Computed values

Au2CdI4 [P-42m] (on the lattice of Ag2CdI4) was studied in PBEsol (remark: without LO-TO splitting), where its top zone-centre optical mode equals 141 cm⁻¹.

Within PBEsol, tetragonal Cu2ZnCl4 [I-42m] is found to have a lattice constant a of 5.316 angstrom, a c of 10.40 angstrom, a ρ of 3.778 g cm⁻³ and an average nearest-neighbour interatomic distance of 2.277 angstrom.

Within HSE06, TiPb2O6 [P-31m] is found to have a calculated band gap of 2.4 eV.

Within r2SCAN, tetragonal Sr3MgAg2 [P4/mmm] is found to have a lattice constant a of 3.940 angstrom, a c of 12.35 angstrom, a ρ of 4.357 g cm⁻³, an average nearest-neighbour interatomic distance of 3.418 angstrom and a mean interatomic distance between strontium and its 13 nearest neighbouring atoms of 3.641 angstrom.

2H-GaP (+0.5% biaxial strain in the (11-20) plane) was studied in r2SCAN, where its lattice constant a equals 3.854 angstrom, its c equals 6.368 angstrom, its ρ equals 4.097 g cm⁻³, its average nearest-neighbour interatomic distance equals 2.361 angstrom, its minimum first-shell coordination distance d_min of P equals 2.361 angstrom and its longest P–X distance (X = first-shell neighbor) equals 2.378 angstrom. In experiments on GaP (P63mc), a = 3.839, c = 6.34 Å (nanostructure, powder X-ray diffraction). In experiments on unstrained GaP (zinc blende, F-43m), the density is 4.138 g/cm³.

AuAg2In [I-4m2] was studied in HSE06, where its electronic density of states near the Fermi level (within about 0.2 eV) equals 0.236 states/eV per atom and its Fermi-surface average of vF equals 15.63 10⁵ m/s.

monoclinic BeAlSiPN2 [Cc] was studied in PBEsol, where its average electron effective mass equals 0.55 m_0.

Within r2SCAN, rhombohedral SnHfO3 [R3m] (remark: without LO-TO splitting) is found to have a top zone-centre optical mode of 598 cm⁻¹.

Within PBEsol, RaAuSF [P4/nmm] is found to have a calculated min. direct gap of 0.310 eV.

monoclinic Zn3Al3SbAs2Se3 [Cm] was studied in PBEsol (remark: doubtful), where its mean high-frequency relative permittivity equals 8.935 and its directionally averaged long-wavelength refractive index equals 2.989.

Within HISS, rhombohedral CaPdP2O6 [R3] is found to have a calculated band gap of 3.4 eV.

PbHg4Se4Te [I-4m2] was studied in GW (G0W0 from HSE06), where its calculated band gap equals 0.5 eV.